Task: estimate the DFT-PBE result for SnSb (P4/mmm) (remark: without LO-TO splitting).
Answer: maximum zone-center phonon frequency (no LO-TO splitting) 104 cm-1

Q: What does DFT-PBE give for ZrN (P6_3/mmc) (uniaxial strain ∥ [1-100]: -1%) (remark: without LO-TO splitting)?
A: The maximum zone-center phonon frequency (no LO-TO splitting) is 618 cm-1.

Task: estimate the PET-OMat-S (machine-learned potential) result for Al2Ga2AsSb3 (R3m) (uniaxial strain ∥ [0001]: -0.75%) (remark: without LO-TO splitting).
Answer: maximum zone-center phonon frequency (no LO-TO splitting) 325 cm-1

Q: What does EAM (force field) give for W2Ta (Fmmm) (remark: without LO-TO splitting)?
A: The maximum zone-center phonon frequency (no LO-TO splitting) is 200 cm-1.

Q: What does PET-OMat-S (machine-learned potential) give for Ga2InLuO6 (P-3m1) (under biaxial strain of -3% in the (0001) plane) (remark: without LO-TO splitting)?
A: The maximum zone-center phonon frequency (no LO-TO splitting) is 653 cm-1.

Q: What does MACE-MPA-0 (machine-learned potential) give for ScTiLa2O6 (P4/mmm) (remark: without LO-TO splitting)?
A: The maximum zone-center phonon frequency (no LO-TO splitting) is 673 cm-1.

Q: What does DFT-PBEsol give for Ti3MoSi4 (Pmmm) (-2.25% biaxial strain in the (010) plane, other dimensions held) (remark: without LO-TO splitting)?
A: The maximum zone-center phonon frequency (no LO-TO splitting) is 450 cm-1.

Task: estimate the DFT-PBE result for GeSnSSe (P4/mmm) (remark: without LO-TO splitting).
Answer: maximum zone-center phonon frequency (no LO-TO splitting) 138 cm-1

Task: estimate the DFT-PBEsol result for Na3As (P6_3/mmc) (remark: without LO-TO splitting).
Answer: maximum zone-center phonon frequency (no LO-TO splitting) 212 cm-1

Task: estimate the SevenNet-0 (machine-learned potential) result for VHf3C4 (Pm-3m) (remark: without LO-TO splitting).
Answer: maximum zone-center phonon frequency (no LO-TO splitting) 654 cm-1

Task: estimate the DFT-PBEsol result for AlGaN2 (Pmc2_1) (remark: without LO-TO splitting).
Answer: maximum zone-center phonon frequency (no LO-TO splitting) 713 cm-1

Task: estimate the DFT-PBEsol result for Al4AsP3 (P-43m) (under biaxial strain of +1.5% in the (111) plane) (remark: without LO-TO splitting).
Answer: maximum zone-center phonon frequency (no LO-TO splitting) 417 cm-1

Task: estimate the DFT-PBEsol result for GeSnO4 (Cmmm) (remark: without LO-TO splitting).
Answer: maximum zone-center phonon frequency (no LO-TO splitting) 773 cm-1

Task: estimate the PET-OMat-S (machine-learned potential) result for ceria (CeO2) (Fm-3m) (remark: without LO-TO splitting).
Answer: maximum zone-center phonon frequency (no LO-TO splitting) 417 cm-1
Experiment gives it a highest zone-centre phonon of 465 cm⁻¹ (fluorite).

Task: estimate the PET-OMat-S (machine-learned potential) result for Ga2InSb2As (Imm2) (remark: without LO-TO splitting).
Answer: maximum zone-center phonon frequency (no LO-TO splitting) 232 cm-1

Task: estimate the DFT-PBE result for rock-salt HfN (remark: without LO-TO splitting).
Answer: maximum zone-center phonon frequency (no LO-TO splitting) 490 cm-1

Task: estimate the PBE+D3 result for Ag2Na2SeTe (P4mm) (remark: without LO-TO splitting).
Answer: maximum zone-center phonon frequency (no LO-TO splitting) 196 cm-1

Task: estimate the PW91 result for MgCu2-type W2Zr (under biaxial strain of -3.6% in the (001) plane) (remark: without LO-TO splitting).
Answer: maximum zone-center phonon frequency (no LO-TO splitting) 276 cm-1

Q: What does PET-MAD-S 1.6 (machine-learned potential) give for PbSiGe2 (R3m) (remark: without LO-TO splitting)?
A: The maximum zone-center phonon frequency (no LO-TO splitting) is 371 cm-1.

Task: estimate the DFT-PBEsol result for white tin (Sn) (uniaxial strain ∥ [110]: -2.4%) (remark: without LO-TO splitting).
Answer: maximum zone-center phonon frequency (no LO-TO splitting) 137 cm-1
Measurements on unstrained Sn (β-Sn, I41/amd) find a highest zone-centre phonon of 132.5 cm⁻¹ (Γ5 mode, neutron scattering).

Task: estimate the DFT-PBE result for HfGeO4 (P-4m2) (remark: without LO-TO splitting).
Answer: maximum zone-center phonon frequency (no LO-TO splitting) 704 cm-1

Q: What does MACE-MPA-0 (machine-learned potential) give for Ti2HfPb3O9 (P4mm) (remark: without LO-TO splitting)?
A: The maximum zone-center phonon frequency (no LO-TO splitting) is 877 cm-1.

Task: estimate the PET-OMat-S (machine-learned potential) result for Mo2NbTa2C5 (I4/mmm) (remark: without LO-TO splitting).
Answer: maximum zone-center phonon frequency (no LO-TO splitting) 634 cm-1

Q: What does SevenNet-0 (machine-learned potential) give for ScYB2N4 (Cm) (remark: without LO-TO splitting)?
A: The maximum zone-center phonon frequency (no LO-TO splitting) is 1139 cm-1.